Calculations on Sr2CdZnO2Se2 in P3m1 with DFT (r2SCAN) yield a C13 of 39.90 GPa, a C33 of 82.45 GPa, a C44 of 28.29 GPa, a VRH Poisson's ratio of 0.300, a longitudinal wave velocity of the polycrystalline aggregate of 4.330 km s⁻¹ and a shear sound speed (polycrystalline) of 2.313 km s⁻¹.

With MACE-MPA-0 (machine-learned potential), we obtain for InSn2 in #139 (remark: doubtful: it relaxed to a cell whose proportions differ from the given one's by over 8%) an average volume per atom of 28 Å^3/atom.

Calculations on Ag2HfS2Se in C2/m with DFT (PBEsol) yield an average volume per atom of 22 Å^3/atom.

Calculations on CaAg2S2 in #164 with HSE03 yield an absorption edge at α = 10 μm⁻¹ of 3.454 eV, a R at 589 nm of 21.16 %, a 589 nm refractive index of 2.682, a k at 589 nm of 0.222, a 193 nm refractive index of 2.195 and a k at 193 nm of 1.722.

With DFT (PBEsol), we obtain for L21 NbCo2Al (-1% uniaxial strain along [001]) a DOS within ~0.2 eV of E_F of 0.403 states/eV per atom, a ⟨v_F⟩ of 2.856 10⁵ m/s, a spin polarization P close to the Fermi level of 36.36 %, a maximum site-projected spin moment of 1.026 μ_B, an energy difference ΔE with respect to the unstrained lattice of 0.851 meV atom⁻¹ and a uniaxial stress (tension positive) of -2.035 GPa. When unstrained NbCo2Al (Fm-3m) is measured, the ordered moment is 0.67 μB (for Co).

With DFT (PBEsol), we obtain for InSbS2 in P4/mmm an average volume per atom of 23 Å^3/atom.

Calculations on Mg4CdTe5 in #156 with DFT (r2SCAN) yield an average volume per atom of 34 Å^3/atom.

With PET-OMat-S (machine-learned potential), we obtain for Rh3Co5 in #119 a C44 of 133.0 GPa, a VRH Poisson's ratio of 0.112, a longitudinal wave velocity of the polycrystalline aggregate of 4.510 km s⁻¹, a shear sound speed (polycrystalline) of 2.982 km s⁻¹ and a Debye temperature derived from elastic moduli of 421.9 K.

Calculations on SmFeGe in #129 with PET-OMat-S (machine-learned potential) yield a lowest optical phonon frequency at Γ (imaginary shown as negative) of 89.87 cm⁻¹.

With PET-OMat-S+D3(BJ) (machine-learned potential), we obtain for Kr in Fm-3m an average volume per atom of 52 Å^3/atom.

With optB88-vdW, we obtain for IAtCl2 in #2 (at 1.5 GPa) a theoretical direct band gap of 0.643 eV.

With vdW-DF-cx, we obtain for Ti4InN2S in #187 (+2.4% biaxial strain in the (11-20) plane) an average volume per atom of 13 Å^3/atom.